At the BLYP level, In3Al2P3As2 [R3m, no. 160] shows a calculated band gap Eg of 0.2 eV.
According to DFT-r2SCAN, ScIr2NiB (scandium iridium nickel boride) [P4/mmm, no. 123] has a V/N of 13 Å^3/atom.
According to DFT-PBEsol, Ag3PdNi intermetallic [P2/m, no. 10] (at 16 gigapascals) has a net spin moment of 0.0 μ_B/atom.
At the DFT-r2SCAN level, Al3GaS2Se4 [Cm] shows a static dielectric constant ε0 of 7.
According to DFT-r2SCAN, vacancy-ordered double perovskite cesium hafnium iodide (remark: without LO-TO splitting) has a highest-frequency Γ mode without LO–TO splitting of 150 cm-1.
At the DFT-PBEsol level, TiCr2SiC4 [P3m1, no. 156] shows a V/N of 11 Å^3/atom.
At the DFT-PBEsol level, ZnCd3SSe2Te [Cm, no. 8] (ε = +3% along [010], all other strain components zero) shows a calculated band gap Eg of 0.5 eV.
According to WC, Fe5Co intermetallic [P-62m, no. 189] has a N(E) within ~0.4 eV of EF of 1.372 states/eV per atom.
According to PET-OMat-S (machine-learned potential), Al6GaP3As4 [R3m, no. 160] (remark: without LO-TO splitting) has a highest-frequency Γ mode without LO–TO splitting of 443 cm-1.
At the DFT-PBEsol level, MoGeO2 [C2/m] (remark: doubtful: it relaxed to a cell whose proportions differ from the given one's by over 8%) shows a softest optical mode frequency at q = 0 (negative if unstable) of 75.72 cm-1.
At the MACE-MPA-0 (machine-learned potential) level, V3Ir5 intermetallic [Amm2, no. 38] shows an enthalpy of formation of -0.5 eV atom⁻¹.
At the DFT-PBEsol level, HfGe2 [Cmcm] (-3% biaxial strain in the (010) plane) shows a V/N of 17 Å^3/atom. As measured, unstrained HfGe2 (Cmcm) has a volume of 18.03 Å³/atom (diffraction).